First-principles data

Compound & Symmetry & Case & Functional & Remark & Result & experimental value \\
\hline
Ni2AgSn & P6_3/mmc & - & PBEsol+DMFT & - & maximum PM-phase persistent d-shell moment 0.085 μB; largest equal-time local magnetic moment of any d shell 0.962 μB; quasiparticle mass enhancement 1.397 & - \\
GaN & R3m & under 5 GPa pressure & Tersoff (force field) & - & atomic volume 11.1 Å^3/atom & GaN (P63mc) at ambient pressure: volume = 11.52 Å³/atom (diffraction) \\
BaLaS2F & P4/nmm & -1% biaxial strain in the (100) plane & revPBE0 & without LO-TO splitting & highest optical phonon frequency at Γ 378 1/cm & - \\
Pd4CuAuSn4 & C2/m & - & OFR2 & - & N(E) within ~0.4 eV of EF 0.302 states/eV per atom & - \\
Pb2MgSe3 & P-3m1 & - & DFT (LDA) & - & enthalpy of formation -0.74 eV atom⁻¹ & - \\
CdHg2Zn2Se5 & R3m & - & DFT-HSE06 & - & computed smallest direct gap 0.796 eV & - \\
Hf3SnO8 & P2 & - & MACE-MPA-0 (machine-learned potential) & - & atomic volume 12.4 Å^3/atom & - \\
VB3 & R-3m & at the lattice parameters of WB3 & DFT-PBEsol & - & phonon-limited in-plane resistivity ρab at 300 K 45.62 uOhm cm; phonon contribution to the c-axis resistivity at 300 K 45.35 uOhm cm; EPC constant λ 0.739; mean free path le of conduction electrons at 300 K 2.830 nm & - \\